Cs2HgSe2 in Pbam by PBE0 => cell volume per atom 42.7 A^3/atom [expt.: volume = 39.83 Å³/atom (100 K, diffraction)]
α-titanium silicon carbide by HSE06 => isotropic shear modulus 159 GPa, orientation-averaged Young's modulus 379 GPa, isotropic Poisson's ratio 0.192, c11 409 GPa, c12 98.5 GPa, c13 108 GPa [expt.: shear modulus = 133 GPa, Young's modulus = 338.8 GPa (hexagonal 312 MAX phase, ceramic, 300 K, ultrasonic pulse-echo), Poisson's ratio = 0.2]
terbium scandate (TbScO3) in Pnma, orthorhombic by vdW-DF2 => unit-cell parameter a 5.843 Å, unit-cell edge length b 8.097 Å, length of lattice vector c 5.551 Å [expt.: a = 5.729, b = 7.917, c = 5.465 Å (diffraction, on the paper's own axes)]
yttrium gallium garnet (Y3Ga5O12) in Ia-3d, cubic by LDA => low-frequency dielectric constant 12.6 [expt.: static permittivity = 11.56 (ceramic, microwave frequency)]
chalcopyrite CdSiAs2 in I-42d by BEEF-vdW => cell volume per atom 25.1 A^3/atom
A15 Mo3Ga by rVV10 => enthalpy of formation -0.12 eV per atom [expt.: formation enthalpy = -66.4 kJ/mol (powder, high-temperature direct synthesis calorimetry)]
skutterudite iridium triarsenide by r²SCAN0 => computed Eg (direct) 1.63 eV
K3Ta2AsS11 in Cc, monoclinic by r2SCAN => enthalpy of formation -0.98 eV per atom
CsNbB2O6 in Pmn21, orthorhombic by revPBE => unit-cell parameter a 7.652 Å, unit-cell edge length b 4.266 Å, length of lattice vector c 9.922 Å [expt.: a = 7.527, b = 3.988, c = 9.717 Å (diffraction, on the paper's own axes)]
PbF2 in Fm-3m by PBE+D3 => highest Γ phonon frequency (with NAC) 316 cm-1, zone-center LO phonon frequency 316 cm-1 [expt.: zone-centre LO phonon = 337 cm⁻¹ (fluorite, single crystal, 295 K)]
EuAuSb in P63/mmc by HSE06 => enthalpy of formation -0.97 eV per atom
otavite (CdCO3) in R-3c by vdW-DF2 => compression modulus 88 GPa [expt.: bulk modulus = 97 GPa (calcite structure, powder, 300 K, high-pressure energy-dispersive XRD)]
marokite (CaMn2O4) by r²SCAN0 => cell volume per atom 10.7 A^3/atom [expt.: volume = 10.89 Å³/atom (293 K, diffraction)]
lanthanum hexaboride (LaB6) in Pm-3m, cubic by PBE+D3 => computed E_gap 0.00 eV
Ni2MnIn in Fm-3m, cubic by LAK => Ni spin moment 0.86 μB, Mn spin moment 4.00 μB [expt.: ordered moment = 0.34 μB (for Ni, 15 K, XMCD), ordered moment = 3.7 μB (for Mn, 15 K, XMCD)]
layered perovskite distrontium ruthenate in I4/mmm, tetragonal by r²SCAN+D3 => unit-cell parameter a 3.879 Å, length of lattice vector c 12.646 Å [expt.: a = 3.873, c = 12.745 Å (K2NiF4 type)]
spinel zinc ferrite by r²SCAN+U (remark: the highest of several; with HSE06's ε∞) => zone-center LO phonon frequency 641 cm-1
tungsten (W) by revTPSS => compression modulus 334 GPa [expt.: bulk modulus = 308 GPa (bcc, earlier compression experiment)]
neodymium orthoferrite (NdFeO3) in Pnma, orthorhombic by r²SCAN0 => unit-cell parameter a 5.577 Å, unit-cell edge length b 7.738 Å, length of lattice vector c 5.432 Å [expt.: a = 3.87 Å (perovskite, cubic or pseudocubic cell, on the paper's own axes)]
NaCrSi2O6 in C2/c by SCAN => cell volume per atom 10.4 A^3/atom [expt.: volume = 10.50 Å³/atom (297 K, diffraction)]
cubic strontium titanate in Pm-3m, cubic by PBEsol => unit-cell parameter a 3.891 Å [expt.: a = 3.91 Å (cubic perovskite)]
Na2Ti3O7 in P21/m by PET-MAD (a learned potential that was trained on r²SCAN), at its own relaxed structure and not DFT's => cell volume per atom 12.1 A^3/atom [expt.: volume = 12.16 Å³/atom (diffraction)]
CaZn2 in Imma, orthorhombic by HSEsol => cell volume per atom 20.8 A^3/atom
kyawthuite (BiSbO4) in C2/c by vdW-DF-cx => computed Eg (direct) 2.81 eV
alpha-NbO2 in I41/a, on the r2SCAN structure by G0W0 from r²SCAN => computed E_gap 1.27 eV [expt.: band gap = 0.88 eV]
naquite (iron monosilicide) by HSE06 => computed E_gap 0.29 eV [expt.: band gap = 0.06 eV (B20, approximate value)]
uranium dioxide (UO2) in Fm-3m, cubic by rev-vdW-DF2 => computed E_gap 0.00 eV [expt.: band gap = 1.87 eV (approximate value)]
OsGe2 in C2/m by PBE0 => computed E_gap 0.86 eV
rock salt manganese(II) oxide in Fm-3m, cubic by PBEsol => cell volume per atom 10.4 A^3/atom [expt.: volume = 10.96 Å³/atom (diffraction)]
La4Cu6MnS10 in P-1 by r²SCANh => cell volume per atom 19.4 A^3/atom [expt.: volume = 19.36 Å³/atom (diffraction)]
CuAs2O4 in P42/mbc by revPBE+D3 (remark: the highest polar mode's) => ωTO(Γ) 712 cm-1
diamond cubic tin by optB88-vdW => isotropic shear modulus 19.7 GPa, orientation-averaged Young's modulus 50.0 GPa, isotropic Poisson's ratio 0.272, c11 55.0 GPa, c12 27.5 GPa, c13 27.5 GPa [expt.: C11 = 69 GPa (semiconducting form), C12 = 29.3 GPa (inelastic neutron scattering); Sn (I41/amd): shear modulus = 19 GPa (single crystal); Sn (tetragonal, I41/amd): Poisson's ratio = 0.33 (298 K); Sn (β, I41/amd): Young's modulus = 50 GPa (298 K)]